crystal & symmetry & system & lab value & functional & remark & result \\
\hline
aluminum orthophosphate & #4 & - & AlPO4 (P3221): formation enthalpy = -1734 kJ/mol (298.15 K, HF solution calorimetry of Juza et al.) & DFT-LDA & doubtful: it includes the strain energy of another functional's geometry & energy of formation -2.98 eV per atom \\
MoSeTe & - & neutral Te vacancy (site 2 of 2) in a sheet, 36-atom cell, from the pure elements & - & PET-OMAD-S (machine-learned potential) & - & defect formation energy 1.85 eV \\
InAlO$_3$ & #161 & (11-20) surface, film thickness 5.2 Å & - & DFT (PBE) & - & electron affinity 4.84 eV \\
SnSi2Ge3 & P3m1 & Bi substituting for Si (site 2 of 2), 1 in 8 & - & DFT (PBEsol) & doubtful: it includes the strain energy of another functional's geometry & substitution energy 0.80 eV \\